DFT results

formula	space group	case	functional	remark	calculated band gap Eg [eV]	measured
pyrite platinum diphosphide	-	-	HSE	-	1.7	-
perovskite holmium chromite	-	-	r2SCAN+rVV10	4f levels left out	2.5	band gap 3.29 eV (powder, UV-Vis diffuse reflectance)
luzonite-type In0.25Ga0.75P	P-43m, #215	-	r2SCAN+rVV10	-	1.6	-
Er2InSe	Cmcm, #63	-	HSE	4f levels left out	0.0	-
CaSn2O3	Pcca, #54	-	HSE	-	2.6	-
CuIn7Ga8Sb16	I-42m, #121	-	HSE	-	0.0	-
Ga4SiC4	P6_3mc, #186	-	r²SCAN	-	1.0	-
Y16C28O	P1, #1	no spin	r²SCAN	-	0.0	-
Cd3(BO3)2	P-1	-	r²SCAN	-	2.2	-
CsZnI3	Cmc21	-	r2SCAN+rVV10	-	3.5	-
Sc5Sb4Te	I4/m, #87	-	r2SCAN+rVV10	-	0.0	-
Ag4CdGe2S7	Cc, #9	-	HSE	-	1.9	-
InNbO3	C2/m	-	HSE	-	2.4	-
TeSe	P3_121, #152	-	r2SCAN+rVV10	-	0.6	Se0.5Te0.5 (alloy, P3121): optical gap 0.75 eV (approximate, nominal composition, optical absorption)
BiTeO4	Cc	-	HSE	-	3.9	-
CaCd4Te5	P3m1, #156	-	GGA-PBEsol	-	0.8	-
RbBiGeS4	P2_1/c, #14	-	HSE	-	2.7	RbBiGeS4 (monoclinic): band gap 2.23 eV
CaNbF6	R-3m, #166	-	HSE	-	2.2	-
Rb2Ag2HfS4	C222, #21	-	DD-r2SCANH with spin-orbit coupling	-	3.8	-
Cu2ZnSiSe2S2	Pc, #7	-	r²SCAN	-	1.7	-
InSn2Bi	I-42d, #122	-	r2SCAN+rVV10	-	0.0	-
Ag3AuO2	R-3m, #166	-	DD-RSH-CAM with spin-orbit coupling	-	2.0	-
BiAsS3	Pna2_1, #33	-	HSE	-	2.0	-
potassium hexabromohafnate	Fm-3m, #225	-	r2SCAN+rVV10	-	3.5	-
BiTaO4	Pnna	-	r2SCANh	-	4.4	BiTaO4 (phase not stated): band gap 2.7 eV
ZnWB4C16N16	P-3m1, #164	-	HSE	-	0.4	-
KAsS2	Cc, #9	-	r²SCAN	-	2.2	-
indium vanadate	Cmcm, #63	-	DD-RSH-CAM with spin-orbit coupling	-	6.4	-
Cu2MgSiSe2S2	Pmn2_1, #31	-	HSE	-	2.4	-
AgHg2InTe4	I-42m	-	HSE06+D3	-	0.6	-
SrO2	Immm	-	HSE	-	4.2	-
BaTh31	Pm-3m, #221	-	r²SCAN	-	0.0	-